In5SiS4 in I4/m, no. 87 by PET-OMAD-S (machine-learned potential) → formation enthalpy -0.37 eV/atom
SrCu2O2 in I4_1/amd, no. 141, +3% biaxial (100) strain at constant perpendicular cell length by rigid-ion Morse (force field) → strain energy Es 13.28 meV/atom, average in-plane normal stress (+ tensile, − compressive) 4.656 GPa
Ta4Ru3Co in I4/mmm, no. 139 by SevenNet-0 (machine-learned potential) → formation enthalpy -0.28 eV/atom
Mg2Sc2Pt3 in R-3m, no. 166, biaxial ε∥ = -3%, (0001) plane by r2SCAN → DOS within ~0.2 eV of EF 0.488 states/eV per atom, strain energy Es 21.42 meV/atom, average in-plane normal stress (+ tensile, − compressive) -6.158 GPa
Pb2Zn3S5 in R3m, no. 160, pressurized to 6 GPa by HSE06 → relative volume change -9.641 %
TiNiSi3 in Cmmm, no. 65 by PBEsol → lowest ω_opt(Γ) (< 0 if imaginary) 77.24 cm-1
Re3Si in Fm-3m, no. 225 by HSE06 → bulk modulus B 351 GPa
LaSiO in C2/m, no. 12 by SevenNet-0 (machine-learned potential) → atomic volume 20.4 Å³ per atom
CaScAu in P-62m, no. 189 by r2SCAN+SOC → formation enthalpy -0.44 eV/atom
TaAl in P4/mmm, no. 123 by r2SCAN → ρ 10.41 g cm⁻³, average nearest-neighbour interatomic distance 2.820 Å, lattice parameter along the a axis 2.820 Å, c 4.168 Å, mean bond length between the Al site and its 14 nearest neighbours 3.024 Å
LaInS3 in Cmc21 by optB88-vdW → theoretical band gap Eg 1.63 eV
Cd3Hg2S4Se in I-4m2, no. 119 by r2SCAN → theoretical band gap Eg 0.49 eV
ZrMo3V2N6 in P3m1, no. 156 by HSE06 → DOS within ~0.4 eV of EF 0.288 states/eV per atom
CoNi in Pmma, no. 51 by HSE06 → magnetization M 1.33 μB per atom; vs observed: Co0.5Ni0.5 (alloy, Fm-3m): saturation moment per atom 1.14 μB
Sc2Ni2Ge3 in Cmcm by BLYP (remark: doubtful: it includes the strain energy of another functional's geometry) → formation enthalpy -0.54 eV/atom
Ag4TeSeS6 in P1, no. 1 by LAK → median energy of optical transitions 4.904 eV
LuNbSe4 in C2/c, no. 15 by SevenNet-0 (machine-learned potential) → bulk modulus B 51 GPa
Ni5CuP in P4/mmm, no. 123 by r2SCAN → atomic volume 11.1 Å³ per atom
C10H4Cl5NO2S in P-1, no. 2, -3% [001] uniaxial strain, lateral dimensions fixed by BEEF-vdW → average electron effective mass 5.05 m₀
MoGe2 in Pnma, no. 62 by HSE06 → atomic volume 15.5 Å³ per atom; vs observed: volume 15.65 Å³/atom (diffraction)
HgGe2O5 in P-1 by HSE06 → theoretical min. direct gap 2.983 eV
FeRu5Sn6 in C2/m, no. 12 by AM05 (remark: doubtful: it includes the strain energy of another functional's geometry) → formation enthalpy -0.03 eV/atom
CdAl2B6 in P6/mmm, no. 191 by r2SCAN → formation enthalpy 0.21 eV/atom
Cs2Ge2Se5 in P2_1/c, no. 14 by PBEsol+D3 → average electron effective mass 0.43 m₀